DFT results

According to MACE-MPA-0 (machine-learned potential), AuAlSe$_{2}$ (space group I-42d) has a lowest zone-centre optic mode frequency (negative when imaginary) of -27.73 cm^-1.
At the MEAM (force field) level, fluorite-type PtAl$_{2}$ (uniaxial strain ε = +2.4% along [111]) shows a lowest zone-centre optic mode frequency (negative when imaginary) of 306.4 cm^-1.
At the HSE level, SrScSb (space group I4/mmm) shows a lowest zone-centre optic mode frequency (negative when imaginary) of 74.10 cm^-1.
According to PET-OMAD-S (machine-learned potential), K2ZnGeCl6 (space group R3) (+3% biaxial strain in the (10-10) plane, other dimensions held) has a lowest zone-centre optic mode frequency (negative when imaginary) of 28.44 cm^-1.
According to GGA-PBEsol, VFe$_{2}$ (space group I4/mmm) (remark: doubtful) has a lowest zone-centre optic mode frequency (negative when imaginary) of 225.4 cm^-1.
At the GGA-PBEsol level, ordered CsLi$_{2}$P$_{0.5}$Sb$_{0.5}$ (space group Pmm2) shows a lowest zone-centre optic mode frequency (negative when imaginary) of 29.31 cm^-1.
According to GGA-PBEsol, CdHg2Zn2Se5 (space group I-4m2) (-2% biaxial strain in the (001) plane) has a lowest zone-centre optic mode frequency (negative when imaginary) of 20.46 cm^-1.
According to optB88-vdW, FeB (space group P-6m2) has a lowest zone-centre optic mode frequency (negative when imaginary) of 546.0 cm^-1.
According to GGA-PBEsol, HfMg$_{5}$ (space group Cmmm) has a lowest zone-centre optic mode frequency (negative when imaginary) of 146.0 cm^-1.
According to r²SCAN, Na$_{2}$PbSb$_{2}$ (space group Ibam) has a lowest zone-centre optic mode frequency (negative when imaginary) of -32.70 cm^-1.
At the r²SCAN level, Ba$_{3}$Ca$_{3}$Bi$_{2}$SbH$_{3}$ (space group R32) (under an applied pressure of 2 GPa) shows a lowest zone-centre optic mode frequency (negative when imaginary) of 44.76 cm^-1.
At the r²SCAN+rVV10 level, VTi$_{2}$Se$_{4}$Te$_{2}$ (space group C2/m) shows a lowest zone-centre optic mode frequency (negative when imaginary) of 93.93 cm^-1.
At the GGA-PBEsol level, ordered Sn$_{0.5}$Ge$_{0.5}$S$_{0.25}$Te$_{0.75}$ (space group R3m) (+3% (0001) biaxial strain) shows a lowest zone-centre optic mode frequency (negative when imaginary) of -42.65 cm^-1.
At the HSE level, BaZrN$_{2}$ (space group P4/nmm) shows a lowest zone-centre optic mode frequency (negative when imaginary) of 76.87 cm^-1.
At the GGA-PBEsol level, AlB$_{3}$As$_{4}$ (space group R3m) shows a lowest zone-centre optic mode frequency (negative when imaginary) of 66.93 cm^-1.
At the MACE-MPA-0 (machine-learned potential) level, Nb2Cr (space group I4/mcm) shows a lowest zone-centre optic mode frequency (negative when imaginary) of 12.63 cm^-1.
At the PET-OMat-S (machine-learned potential) level, HfCuSi$_{2}$ (space group P4/nmm) (+1.2% (001) biaxial strain) shows a lowest zone-centre optic mode frequency (negative when imaginary) of 93.83 cm^-1.
At the PET-OMat-S (machine-learned potential) level, Ba$_{2}$Co$_{2}$RhAuB$_{4}$ (space group C222) shows a lowest zone-centre optic mode frequency (negative when imaginary) of 78.14 cm^-1.
According to r²SCAN, ordered In$_{0.4}$Ga$_{0.6}$As$_{0.6}$Sb$_{0.4}$ (space group R3m) has a lowest zone-centre optic mode frequency (negative when imaginary) of 30.40 cm^-1.
At the r²SCAN+D3(BJ) level, RuO4 (space group I-42m) (at 3 GPa) shows a lowest zone-centre optic mode frequency (negative when imaginary) of 144.6 cm^-1.
At the GGA-PBEsol level, BaRh$_{2}$Sn (space group R-3m) (uniaxial strain ε = -0.75% along [0001]) shows a lowest zone-centre optic mode frequency (negative when imaginary) of 57.21 cm^-1.
At the GGA-PBEsol level, CaCd$_{2}$Ga$_{2}$N$_{4}$ (space group Cm) (with the lattice vectors of CaMg$_{2}$Ga$_{2}$N$_{4}$) shows a lowest zone-centre optic mode frequency (negative when imaginary) of 67.57 cm^-1.
According to r²SCAN, chalcopyrite AgAlTe$_{2}$ has a lowest zone-centre optic mode frequency (negative when imaginary) of 31.83 cm^-1.
According to GGA-PBEsol, AlNbO$_{4}$ (space group I-4m2) (+1% (001) biaxial strain) has a lowest zone-centre optic mode frequency (negative when imaginary) of 155.7 cm^-1, an average κ$_{L}$ at 300 K of 13.93 W m⁻¹ K⁻¹, a κ$_{lat}$ ⊥ c at 300 K of 16.62 W m⁻¹ K⁻¹, a κ$_{ph}$ ∥ c at 300 K of 8.564 W m⁻¹ K⁻¹ and an average lattice thermal conductivity of the isotopically pure crystal at 300 K of 13.94 W m⁻¹ K⁻¹. As measured, unstrained AlNbO4 (C2/m) has a thermal conductivity of 2 W/(m K) (polycrystal, 90.6% dense, 298 K, laser flash with DSC heat capacity).